Au2Ti5N4 (R-3m) | DFT (r2SCAN) | bulk elastic modulus: 217 GPa
NbIr3 (Pm-3m) | DFT (r2SCAN) | bulk elastic modulus: 339 GPa
AlReO4 (C2/m) | DFT (r2SCAN) | bulk elastic modulus: 264 GPa
Na3ScIn2S6 (C2/m) | DFT (r2SCAN) | bulk elastic modulus: 54 GPa
Y5Ge3 (P63/mcm) | r2SCAN+rVV10 | bulk elastic modulus: 76 GPa
RbMnN2 (Cmce) | DFT (r2SCAN) | bulk elastic modulus: 44 GPa
epsilon-InSe (P-6m2) | r2SCAN+rVV10 | bulk elastic modulus: 28 GPa [measured: InSe (3-layer polytype, R3m): bulk modulus 24 GPa (single crystal, single-crystal X-ray diffraction under pressure)]
Ca2BiSbO6 (P21/c) | DFT (r2SCAN) | bulk elastic modulus: 137 GPa
K2Hf6N3S6 (P-31m) | DFT (r2SCAN) | bulk elastic modulus: 82 GPa
CsLa2AgSe4 (Cmcm) | r2SCAN+rVV10 | bulk elastic modulus: 43 GPa
Cs6Li5AlAs2Te2Se2 (Pma2) | r2SCAN+rVV10 | bulk elastic modulus: 22 GPa
Ba5Sb2O2 (P4/mmm) | DFT (r2SCAN) | bulk elastic modulus: 40 GPa